Calculated properties

Calculations on B20 MnSi [P213] with LDA yield a DOS near EF (about ±0.2 eV) of 0.898 states/eV per atom, an electron spin polarization in an energy window around EF of -13.49 % and a largest atomic spin magnetic moment of 0.679 μB. When it is measured, the ordered moment is 0.4 μB (B20, for Mn, approximate, low-temperature helical phase).
Calculations on Ag3In4Sb [Pm, No. 6] with GGA-PBE yield a DOS near EF (about ±0.2 eV) of 0.350 states/eV per atom.
With PW91, we obtain for VWCN [R3m] a DOS near EF (about ±0.2 eV) of 0.464 states/eV per atom and a ⟨vF⟩ of 4.324 10⁵ m/s.
Calculations on CCrMoN [P-6m2, No. 187] (at 8 GPa) with r²SCAN yield a DOS near EF (about ±0.2 eV) of 0.360 states/eV per atom.
With SCAN, we obtain for Co2AgAl3 [Cm] (at 3 GPa) a DOS near EF (about ±0.2 eV) of 0.456 states/eV per atom.
Calculations on cubic Laves phase SrPd2 [Fd-3m] with r²SCAN yield a DOS near EF (about ±0.2 eV) of 0.373 states/eV per atom.
Calculations on AgNi3 [Fm-3m, No. 225] with GGA-PBE yield a DOS near EF (about ±0.2 eV) of 1.477 states/eV per atom, a ⟨vF⟩ of 1.904 10⁵ m/s, an electron spin polarization in an energy window around EF of -74.00 % and a largest atomic spin magnetic moment of 0.592 μB.
With GGA-PBE, we obtain for GaNW3 [Pm-3m, No. 221] (-3.6% uniaxial strain along [001]) a DOS near EF (about ±0.2 eV) of 0.446 states/eV per atom.
Calculations on tantalum monosulfide [P6_3/mmc, No. 194] with r²SCAN yield a DOS near EF (about ±0.2 eV) of 0.579 states/eV per atom and a ⟨vF⟩ of 6.226 10⁵ m/s.
Calculations on C2Ge3Si [P3m1, No. 156] (at 3 GPa) with GFN1-xTB (tight binding) yield a DOS near EF (about ±0.2 eV) of 0.407 states/eV per atom.
With GGA-PBEsol, we obtain for full-Heusler GeMnRh2 a DOS near EF (about ±0.2 eV) of 0.519 states/eV per atom, a ⟨vF⟩ of 3.793 10⁵ m/s, an electron spin polarization in an energy window around EF of 7.81 % and a largest atomic spin magnetic moment of 3.588 μB.
Calculations on L12 In3Y with LDA (VWN) (remark: doubtful) yield a DOS near EF (about ±0.2 eV) of 0.466 states/eV per atom and a ⟨vF⟩ of 6.412 10⁵ m/s.
Calculations on ReSSe3W [P3m1, No. 156] with r²SCAN yield a DOS near EF (about ±0.2 eV) of 0.397 states/eV per atom, an electron spin polarization in an energy window around EF of 68.51 % and a largest atomic spin magnetic moment of 0.837 μB.
Calculations on AlCu3In5 [P3m1, No. 156] with GGA-PBE yield a DOS near EF (about ±0.2 eV) of 0.326 states/eV per atom.
Calculations on CoFeNiPt [Pmmm, No. 47] with revTPSS yield a DOS near EF (about ±0.2 eV) of 0.555 states/eV per atom, a ⟨vF⟩ of 4.363 10⁵ m/s, an electron spin polarization in an energy window around EF of -35.38 % and a largest atomic spin magnetic moment of 2.906 μB.
With GGA-PBE, we obtain for C2GeMn6Zn [P4/mmm, No. 123] (+1.5% uniaxial strain along [001], other dimensions held) a DOS near EF (about ±0.2 eV) of 0.740 states/eV per atom, an electron spin polarization in an energy window around EF of -40.27 % and a largest atomic spin magnetic moment of 1.684 μB.
With PW91, we obtain for ε-Ag3Sn (+2.4% biaxial strain in the (010) plane) a DOS near EF (about ±0.2 eV) of 0.289 states/eV per atom.
With WC, we obtain for rutile niobium(IV) oxide [P4_2/mnm, No. 136] a DOS near EF (about ±0.2 eV) of 0.490 states/eV per atom.
With WC, we obtain for GeSi4Sn3 [Cm, No. 8] (+2.4% biaxial strain in the (001) plane) a DOS near EF (about ±0.2 eV) of 0.050 states/eV per atom.
With r²SCAN, we obtain for A15 AuZr3 a DOS near EF (about ±0.2 eV) of 0.905 states/eV per atom.
With PBEsol+SOC, we obtain for LaPd2 [P6/mmm, No. 191] (+2% biaxial strain in the (0001) plane) a DOS near EF (about ±0.2 eV) of 0.593 states/eV per atom and a ⟨vF⟩ of 4.112 10⁵ m/s.
Calculations on CuPdSn8 [C222, No. 21] with AM05 yield a DOS near EF (about ±0.2 eV) of 0.402 states/eV per atom.
Calculations on Cl2N2NbW [Cm, No. 8] with vdW-DF-C09 yield a DOS near EF (about ±0.2 eV) of 0.300 states/eV per atom.
With GGA-PBE, we obtain for AgAl2Ni [R3m, No. 160] (remark: doubtful) a DOS near EF (about ±0.2 eV) of 0.448 states/eV per atom.
With GGA-PBEsol, we obtain for GeIrNi [P6_3/mmc, No. 194] a DOS near EF (about ±0.2 eV) of 0.563 states/eV per atom.
Calculations on LaNiSi [I4_1md, No. 109] with GGA-PBE yield a DOS near EF (about ±0.2 eV) of 0.765 states/eV per atom.
With rev-vdW-DF2, we obtain for SnBiSbSe4 [R3m] a DOS near EF (about ±0.2 eV) of 0.318 states/eV per atom.
With LDA+U, we obtain for LiO2Ti [P4/mmm, No. 123] a DOS near EF (about ±0.2 eV) of 0.265 states/eV per atom and a ⟨vF⟩ of 5.821 10⁵ m/s.
Calculations on RhY2Zn [P4/mmm, No. 123] with r²SCAN (remark: doubtful) yield a DOS near EF (about ±0.2 eV) of 0.655 states/eV per atom and a ⟨vF⟩ of 4.589 10⁵ m/s.
Calculations on ReCl6 [R-3] (-1% uniaxial strain along [0001]) with LDA yield a DOS near EF (about ±0.2 eV) of 0.736 states/eV per atom and a largest atomic spin magnetic moment of 0.000 μB.
With GGA-PBEsol, we obtain for iron monoboride [Pnma, No. 62] (spins alternating (010) planes) a DOS near EF (about ±0.2 eV) of 0.907 states/eV per atom, a largest atomic spin magnetic moment of 0.971 μB and a total energy with respect to the ferromagnetically initialised solution of 59.11 meV per Fe atom. Experiment gives FeB (Pnma) an ordered moment of 1.1 μB (for Fe, 4 K, magnetisation).
Calculations on rhombohedral elemental antimony (+2% biaxial strain in the (0001) plane, other dimensions held) with r²SCAN (remark: doubtful) yield a DOS near EF (about ±0.2 eV) of 0.049 states/eV per atom.